Computed values

According to r²SCAN, As-doped Si (Fd-3m, 2.3×10²⁰ cm⁻³, 0.463 at.% substitutional As) (neutral dopants in a periodic supercell, undoped r2SCAN lattice parameters) (remark: the same calculation in HSE06 missed its lab check) has a change from spin-orbit coupling in the optical effective mass (undoped host with as many electrons in rigid bands) of 0.0 %.

According to harmonic transition-state theory on r2SCAN+rVV10//rev-vdW-DF2, the elementary step SiF2I* → SiFI* + F* on the Ru/Si-terminated (110) surface of RuSi in the CsCl structure type (remark: the same calculation in rev-vdW-DF2 missed its lab check on barriers) has a log10 of the forward rate constant in s⁻¹ (200 °C) of -2.1, a log10 of the forward rate constant in s⁻¹ (300 °C) of 0.5, a log10 of the forward rate constant in s⁻¹ (400 °C) of 2.3 and a log10 of the backward rate constant in s⁻¹ (300 °C, per site at unit coverages) of 10.7.

According to HSE06 on r2SCAN+rVV10 geometries, a vacuum-separated Hf0.5Zr0.5O2 (110) slab containing 8 cation layers and constructed from the monoclinic structure (space group P21/c) (Hf and Zr occupying alternate planes, relaxed in-plane cell vectors, as-cleaved areas used, adsorbate-free) (remark: not checked against measurements) has a surface energy (mean of both faces) of 1.40 J/m2, an energy relative to the bulk monoclinic (P21/c) phase of 417.3 meV per cation, an energy of the crystal that it was cut from relative to the bulk monoclinic (P21/c) phase of 0.1 meV per cation and a magnitude of the difference between its faces' vacuum levels of 0.00 eV.

At the r²SCAN level, antiperovskite La3InN in Pm-3m (remark: without dispersion, so weakly bound layers or chains may lie too far apart) shows a lattice constant a of 5.141 Å. Measurements on it find a = 5.102 Å (single crystal, single-crystal diffraction).

According to r2SCAN+rVV10, zinc blende GaN with Ca on 12.5% of the cation sites and compensating vacancies on 4.17% of the N sites (stress-free, one quasi-random Ga42Ca6N46 cell) (remark: not checked against measurements) has a lattice constant a of 4.576 Å.

According to PBE0-D3(BJ) on r2SCAN+rVV10 geometries, the reaction Si-CH3 + NH3 → Si-NH2 + CH4 of one molecule with one Si-CH3 bond in carbon-doped oxide (SiCOH) with one CH3 for every three Si (amorphous Si30C10O55H30 model) (one bond chosen for product stability, 1.83 Å long, coordination 3 O + 1 C at the attacked Si and 3 H + 1 Si at the leaving C, angles to the bond at that C 109°, 112°, 113°) (remark: the glass is a bond-switching model) has a calculated gap of the cell at Γ (before the molecule comes) of 7.95 eV, a calculated gap of the cell at Γ (with the molecule beside it, before it reacts) of 7.02 eV, a calculated gap of the cell at Γ (at the transition state) of 6.00 eV and a calculated gap of the cell at Γ (in the product) of 6.89 eV.

At the rev-vdW-DF2 level, an adlayer of AlCl on Al/Ni-terminated NiAl(110) (0.94 nm² cell) (remark: a forced packing, past saturation) shows a work function (12.8 per nm²) of 4.38 eV and a mean Bader charge per adsorbate (12.8 per nm²) of 0.43 e.

According to r²SCAN, a free-standing [111] nanowire (d = 0.42 nm) of PtAl in P213 (8 atoms/cell, cell formula Al4Pt4) (remark: partly reconstructed from the ideal cut) has a density of states at the Fermi level (broadened, with the Fermi level inside its gap) of 0.0003 states/(eV atom).

At the a mean-field microkinetic model on optB88-vdW//rev-vdW-DF2 (worse than guessing on published processes) level, thermal ALD of Al3Ta on Al-terminated Al3Ta(110) from TaI5, then AlH(CH3)2 (doses: 10 Pa for 2 s then 100 Pa for 10 s, with 5 s purges) (remark: this model missed its lab check; growth from the precursor alone may be false; no growth of Al3Ta, with solid TaC favoured; that may be false, as this functional puts deposition too far uphill; not yet steady) shows a net Al growth per cycle (100 °C) of -0.0054 atoms/nm² and a net Ta growth per cycle (100 °C) of 0.00 atoms/nm².

According to ωB97X-D3(BJ), the transition state of the gas-phase oxidative addition Ru(cymene) + H2O → RuH(cymene)(OH) (singlet path; cymene: p-cymene) has a magnitude of the imaginary frequency of 1173 cm-1 and a total Hirshfeld charge on the first reactant's atoms of 0.14 e.

At the PBEsol level, a 6-atom Sb cluster on bare Ti-terminated TiN(111) (non-reacted adsorption configuration) (remark: the same calculation in r2SCAN+rVV10 missed its lab check; a larger cell may hold a lower, longer shape; the slab's magnetism may be an artefact) shows an energy of the heaped or upright form less the flat-lying form of 4.45 eV.

At the harmonic transition-state theory on r2SCAN+rVV10//rev-vdW-DF2 level, dissociation of adsorbed CO into C and O adatoms on the Si-terminated CoSi2(111) surface (remark: the same calculation in rev-vdW-DF2 missed its lab check on barriers; the surface itself rearranges; a much lower path may exist) shows a log10 of the forward rate constant in s⁻¹ (200 °C) of -11.8, a log10 of the forward rate constant in s⁻¹ (300 °C) of -7.7, a log10 of the forward rate constant in s⁻¹ (400 °C) of -4.8, a log10 of the backward rate constant in s⁻¹ (300 °C, per site at unit coverages) of 6.6 and a log10 of the reaction probability per collision from the gas (300 °C) of -8.9.

At the harmonic transition-state theory on optB88-vdW//rev-vdW-DF2 level, Nb(CH3)3Cl* → Nb(CH3)3* + Cl* on the Si-terminated NbSi2(10-12) surface (remark: the same calculation in rev-vdW-DF2 missed its lab check on barriers; the barrier may be far too high, as the path may not begin at the reactant's lowest pose) shows a log10 of the forward rate constant in s⁻¹ (200 °C) of 9.1, a log10 of the forward rate constant in s⁻¹ (300 °C) of 9.7 and a log10 of the forward rate constant in s⁻¹ (400 °C) of 10.1.

According to r2SCAN+rVV10, a shorted capacitor of wurtzite Al0.67Sc0.33N (0001) on Pt(111) and under Ti-ended TiN(111) (8 cation planes thick, ordered alloy with zigzag chains of the rarer cation, fcc Pt and rock-salt TiN strained to fit the film, abrupt single-domain model, polarized toward the top interface) (remark: the same calculation in HSE06 missed its lab check; the top electrode is strained by up to 5.6%) has an electron barrier (interface that the polarization points away from) of 1.88 eV, an electron barrier (interface that the polarization points toward) of 1.74 eV, a hole barrier (interface that the polarization points away from) of 1.42 eV and a hole barrier (interface that the polarization points toward) of 1.55 eV.

At the binary-encounter-Bethe (BEB) theory on Hartree-Fock orbitals with an ωB97M-V threshold level, gaseous RuCl (name: ruthenium monochloride) (remark: not checked against measurements; its ionization threshold is unsure; Hartree-Fock's electronic state may differ from DFT's) shows a total electron-impact ionization cross section at 10 eV of 0.267 Å², a total electron-impact ionization cross section at 12 eV of 1.02 Å², a total electron-impact ionization cross section at 15 eV of 2.62 Å², a total electron-impact ionization cross section at 20 eV of 4.88 Å², a total electron-impact ionization cross section at 30 eV of 7.52 Å² and a total electron-impact ionization cross section at 50 eV of 9.41 Å².

According to HSE06, the Nb interstitial (Nb_i) in silicon-I (charge +2, spin 3/2, about Td symmetry, nucleus: Si with 4 Si at 2.36 Å, 9.73 Å from the atom with the most spin, mean of 12 alike) (remark: sensitive to the k-mesh; the isotropic part lacks core polarization) has a principal ²⁹Si hyperfine value (smallest in size) of -0.59 MHz, a principal ²⁹Si hyperfine value (middle in size) of -0.60 MHz and a principal ²⁹Si hyperfine value (largest in size) of -0.92 MHz.

At the r2SCAN ΔSCF on r2SCAN+rVV10 geometries level, a C atom (bonded to 2 H, C and Al; C-C 1.54 Å, C-Al 1.95 Å) of intact adsorbed AlEt3 on InGaZnO4 (amorphous, bare surface) (at a coverage of 0.86/nm²) (remark: its lab check passed, but had no case like this; one small patch, and a learned potential made the glass; at best metastable, as a reacted form is lower) shows a core-level C 1s binding energy (from the vacuum level of the adsorbate-free surface, calibrated to one measured line) of 288.88 eV.

According to RPBE//r2SCAN+rVV10, the etch step *MoBr3 + *Br → MoBr4(g) (the Mo is an adatom, and takes Br from the terrace) on Mo(110) with 3.6 Br/nm² on the terrace (cell area 1.12 nm²) (remark: not checked against measurements; the initial surface has a lower form) has a reaction energy (to the adsorbed products, before desorption) of -0.17 eV.

At the r2SCAN+rVV10 level, Ge-doped antipolar orthorhombic Pbca Hf0.5Zr0.5O2 with 6.25% of the cation sites occupied by Ge (ε_xx = ε_yy = -2% referred to the polar phase's (001) plane, this phase's own lowest-energy orientation, one SQS realization, Hf15Zr15Ge2O64) (remark: not checked against measurements) shows a shortest edge of the pseudocubic cell of 4.917 Å, a middle edge of the pseudocubic cell of 5.097 Å and a longest edge of the pseudocubic cell of 5.172 Å.

At the B2GP-PLYP-D3(BJ)//ωB97X-D3(BJ) level, electron-impact dissociative attachment of SiBr3I gas forming SiBr2I and Br⁻ (remark: not checked against measurements) shows a thermochemical threshold energy at 0 K of 0.41 eV.

At the rev-vdW-DF2 level, SiCl3N(CH3)2* → SiCl2N(CH3)2* + Cl* on the Si-terminated NiSi2(111) surface shows a Si-Cl distance in the transition state (breaking bond) of 2.09 Å, a magnitude of the transition state's imaginary frequency (rigid slab) of 98 cm-1, a net Bader charge on the adsorbate in the transition state of -0.34 e and a zero-point correction to the forward barrier of -0.01 eV.

According to binary-encounter-Bethe (BEB) theory on Hartree-Fock orbitals with an ωB97M-V threshold, gaseous tBuNH2 (name: tert-butylamine) (remark: not checked against measurements) has an electron energy at the peak of the ionization cross section of 77 eV.

According to r2SCAN+rVV10, lone Ni atom on a substrate-free pristine 1H-WS2 single layer (at the highest point of the minimum-energy path through the sheet) has a distance from the sheet's mid-plane of 0.00 Å, a Bader charge of Ni of 0.12 e, a Hirshfeld moment of Ni of 0.00 μB, a net spin moment of 0 μB, a shortest Ni-W distance of 2.19 Å and a shortest Ni-S distance of 2.41 Å.

According to PBE0-D3(BJ) on r2SCAN+rVV10 geometries, the reaction Mg-O + HF → Mg-F + H-O of one molecule with one Mg-O bond in a-MgSiO3 (at one representative 2.03 Å Mg–O bond, attacked Mg coordinated by 5 O, leaving O by 1 Si and 2 Mg at 121° and 124° to that bond) (remark: the same calculation in r2SCAN+rVV10 missed its lab check on reaction energies; a learned potential made the glass; other bonds change too; the search is unsure in glasses with a metal; the molecule falls apart with no barrier; the attacked bond doesn't fully break) has a reaction energy (from the free gas and the empty glass, negative if favourable) of -0.57 eV.